First-principles data

Pd (Fm-3m) by DFT (PBE) => a-axis length 3.941 angstrom, volumetric mass density 11.54 g cm⁻³, average nearest-neighbor distance 2.787 angstrom, shortest interatomic distance involving Pd 2.787 angstrom; vs measured: a = 3.89 Å (fcc, 298 K), density = 12.02 g/cm³ (at STP)
wurtzite SiGe by DFT (PBEsol) => volumetric mass density 3.946 g cm⁻³, average nearest-neighbor distance 2.392 angstrom, a-axis length 3.898 angstrom, cell parameter along the c axis 6.440 angstrom, avg. NN distance at the Si site (4 neighbors) 2.397 angstrom
CoNi3 (Cmmm) by DFT (PBEsol) => density of states within about 0.2 eV of the Fermi energy 1.344 states/eV per atom, mean Fermi velocity ⟨v_F⟩ 2.531 10⁵ m/s, spin polarization near E_F -77.40 %, maximum local spin moment 1.754 Bohr magnetons; vs measured: CoNi3 (alloy, Fm-3m): ordered moment = 1.9 μB (for Co, neutron diffuse scattering)
Li2CdZnP2 (R3m), -2% isotropic strain within the (0001) plane by DFT (PBEsol) => computed minimum vertical band gap 1.009 eV
orthorhombic YAlO3, ε_[001] = +1%, uniaxial by DFT (PBEsol) => longest Y–X distance (X = first-shell neighbor) 2.583 angstrom, average lateral strain -0.291 %
cubic LaAlO3 (Pm-3m), +1.6% biaxial strain in the (001) plane by r2SCAN+rVV10 => volume 11.0 A^3/atom; vs measured: unstrained LaAlO3 (Pm-3m): volume = 11.11 Å³/atom (diffraction)
Hg3SSeTe (P3m1) by Stillinger-Weber (force field) (remark: without LO-TO splitting) => highest phonon wavenumber at q = 0 (without LO–TO splitting) 331 cm-1
Li4InVO6 (Cm), +1% biaxial strain in the (001) plane by DFT (PBEsol) => longest O–X distance (X = first-shell neighbor) 1.967 angstrom, ε_zz (z normal to the (001) plane) -1.288 %
CoNi6Al (P4/mmm) by DFT (PBE) => volume 11.1 A^3/atom
zinc-blende GeC by HSE06 hybrid DFT => computed energy gap 2.61 eV
KSrCO3F (P-6m2) by PET-OMat-S (machine-learned potential) => volume 16.7 A^3/atom; vs measured: volume = 16.07 Å³/atom (293 K, diffraction)
CdInAlO4 (R3m), -0.8% isotropic strain within the (11-20) plane by DFT (PBEsol) => volume 12.2 A^3/atom